Computed values

The (102) surface of In10SnS14 [Pm] was studied in DFT (r2SCAN) (remark: perhaps lowered by a distortion), where its specific surface energy equals 0.40 J m-2. Within DFT (r2SCAN), Ba3Ag8 [C2/m] is found to have an incompressibility of 37 GPa. Within r2SCAN+U, Ba3MnSb2O9 [C2/c] is found to have an enthalpy of formation of -2.48 eV/atom. Within r2SCAN+rVV10, zinc-blende BeSe [F-43m] is found to have a V/N of 17.2 Å³/atom. CaMo₂O₄ [Fd-3m] was studied in r2SCAN+U+rVV10, where its theoretical density equals 5.19 g/cm3 and its energy relative to competing phases equals 56 meV per atom. Hf₅In [P4/mmm] was studied in DFT (r2SCAN), where its V/N equals 21.9 Å³/atom. Within r2SCAN+rVV10, MgAlCrS₄ [Pnma] (remark: the magnetic order is undecided) is found to have a net magnetic moment μ of 0.43 μ_B/atom. the Ba₃In(010) surface [Pnma] was studied in DFT (r2SCAN), where its specific surface energy equals 0.35 J m-2. InS [P6₃/mmc] was studied in hybrid DFT (HSE06), where its theoretical minimum direct band gap equals 1.59 eV. In the lab, InS (Pnnm) shows a smallest direct gap of 2.45 eV (single crystal, 290 K, electroreflectance). Within a calculation of effective masses (r2SCAN on HSE06's structure, without spin-orbit coupling), ZnGaAlS₄ [I-4] is found to have an absolute CBM offset between spin channels of 0.00 eV, a CB to CB+1 separation ΔE at the CBM k-point of 0.25 eV, a minimum energy spacing between the highest and second-highest valence bands near the band edge of 0.00 eV, an effective hole mass m_h* along the direction of smallest mass of 1.26 m_0, a maximum eigenvalue of the hole effective-mass tensor of 1.29 m_0 and an energy separation between the VBM and the opposite-spin valence band edge of 0.00 eV. the AgHf₄N₃(01-18) surface [R-3m] was studied in DFT (r2SCAN), where its specific surface energy equals 1.66 J m-2. LiBeAs [P4/nmm] was studied in DD-r2SCANH with spin-orbit coupling, where its theoretical band gap equals 1.84 eV. Within Boltzmann equation in r2SCAN, wolframite-type ScTaO₄ is found to have a coherence fraction κ_C/(κ_P + κ_C) at 300 K from r2SCAN BTE calculations of 4.09 %, a ratio of maximum to minimum directional lattice thermal conductivity at 300 K from the Boltzmann transport equation with the r2SCAN functional of 1.77, a smallest eigenvalue of the κ_L tensor at 300 K (r2SCAN-BTE) of 6.74 W/(m·K), a mean phonon Γ/ω (r2SCAN, 300 K) of 1.6 % and an avg. lattice thermal conductivity (LTC) at 300 K with the r2SCAN meta-GGA of 9.44 W/(m·K). Nb2AuAl3 [P63/mmc] was studied in DFT (r2SCAN), where its ω_p,mid/ω_p,max (principal values) equals 0.56, its integrated solar absorptance A_sol of an optically flat surface equals 45 %, its light transmittance τ_v of a layer of thickness 10 nm under daylight illumination equals 18 %, its plasmonic quality factor −ε_1/ε_2 at 633 nm equals 0.00, its reflectance (633 nm) equals 53 % and its reflectance difference between polarizations at 633 nm equals 4 points. the Sr₂Mn₂CuAs₂O₂(112) surface [I-4m2] was studied in DFT (r2SCAN), where its specific surface energy equals 1.18 J m-2. Rb₁₂Au₆O [R-3] was studied in r2SCAN+rVV10, where its enthalpy of formation equals -0.29 eV/atom. Within hybrid DFT (HSE06), 2H-LiNbS₂ is found to have a theoretical minimum direct band gap of 2.02 eV, a theoretical E_g (with SOC) of 1.13 eV, a theoretical density of 4.38 g/cm3 and an energy relative to competing phases of -70 meV per atom. Within r2SCAN+rVV10, the Hg₈In(100) surface [I4/mmm] is found to have a work function φ of 4.48 eV. CaTiF₅ [C2/c] was studied in r2SCAN+U, where its incompressibility equals 78 GPa. CsNdCdTe₃ [Cmcm] was studied in DFT (r2SCAN), where its V/N equals 39.9 Å³/atom. Measurements on it find a volume of 38.20 Å³/atom (293 K, diffraction). Within DFT (r2SCAN), Li₂ZrCl₆ [P-31m] is found to have a V/N of 21.9 Å³/atom. ScTiO [Imma] was studied in DFT (r2SCAN), where its V/N equals 13.9 Å³/atom. stannite Ag₂CdGeSe₄ was studied in r2SCAN+rVV10, where its enthalpy of formation equals -0.34 eV/atom. Within DFT (r2SCAN), ScCoNiSi₃ [I4/mmm] is found to have a V/N of 13.9 Å³/atom.